potassium molybdenum oxide K2Mo2O7 (P-1) / r2SCAN+rVV10 / ΔH_f: -2.27 eV atom⁻¹
(10-1)-oriented SbAs3Te6 surface (P2_1/m) / r2SCAN+D4 / surface energy: 0.23 J/m²
Gd3Pd4Si4 (Immm) / r²SCAN / ΔH_f: -0.96 eV atom⁻¹
Mg2SiO4 (Cmc2_1) / r²SCAN / atomic volume: 8.7 Å³/atom; vs experiment: Mg2SiO4 (Pnma): volume 10.37 Å³/atom (295 K, diffraction)